Simulation summary

r2SCAN meta-GGA run on triclinic Bi3AsO6 (P-1, no. 2) finished: elongation of the equilibrium shape = 1.35, flatness of the equilibrium shape = 1.19, share of the equilibrium shape on its main form of face = 20 %, mean surface energy of the equilibrium shape = 0.34 J/m², formation energy of a 5 nm particle = -1.237 eV per atom, sphericity of the equilibrium shape = 0.91
r2SCAN meta-GGA run on triclinic Th7Zr3O20 (P-1, no. 2), (112) surface plane finished: surface energy = 1.08 J/m²
r2SCAN meta-GGA run on tetragonal Ta2VO6 (I4_1/amd, no. 141), (103) surface plane finished: surface energy = 1.09 J/m²
r2SCAN meta-GGA run on trigonal Na2Mg2Zr8Cd3N4 (P-3m1, no. 164) finished: formation energy = -0.86 eV per atom
r2SCAN meta-GGA run on rhombohedral Pd3Al4Ge (R3m, no. 160) finished: volume = 16.5 Å³ per atom
r2SCAN meta-GGA run on trigonal TiAuB (P-3m1, no. 164) finished: volume = 13.0 Å³ per atom
r2SCANh run on Ti3Si5O16 (P1) finished: formation energy = -3.14 eV per atom
r2SCAN+rVV10 run on trigonal Ta3Se7 (P-3, no. 147) finished: net magnetic moment = 0.00 μB per atom
r2SCAN+rVV10 run on monoclinic RbScAl4CTeSe5 (Cm, no. 8), (010) surface plane finished: surface energy = 0.71 J/m²
RPBE run on tetragonal WZnAl2 (I4/mmm, no. 139), (001) surface plane, slab: large finished: adsorption energy of H by RPBE = -0.57 eV
HSE06 hybrid DFT run on layered lithium cobalt dioxide (R-3m, no. 166) finished: volume = 7.9 Å³ per atom [expt.: volume 8.04 Å³/atom (298 K, diffraction)]
HSE06 hybrid DFT run on monoclinic CuBeGa2Si3BN8 (Pc, no. 7) finished: calculated band gap = 3.82 eV
r2SCAN meta-GGA run on cubic CaLaNi4 (F-43m, no. 216) finished: energy above competing phases = 12 meV/atom, states at Fermi level = 0.95 per eV per atom
the study of a molecule's splitting in DFT (r2SCAN, on a path from the gas that only a learned potential relaxed) run on orthorhombic Sc4TeS2 (Cmcm, no. 63), (130) surface plane (remark: on (130)) finished: barrier to splitting gaseous H2 in r2SCAN = 0 eV
r2SCAN meta-GGA run on hexagonal WSi2P4 (P6_3/mmc, no. 194) finished: net magnetic moment = 0.00 μB per atom
r2SCAN meta-GGA run on La3Y2Al3O12 (Ia-3d) finished: bulk modulus = 147 GPa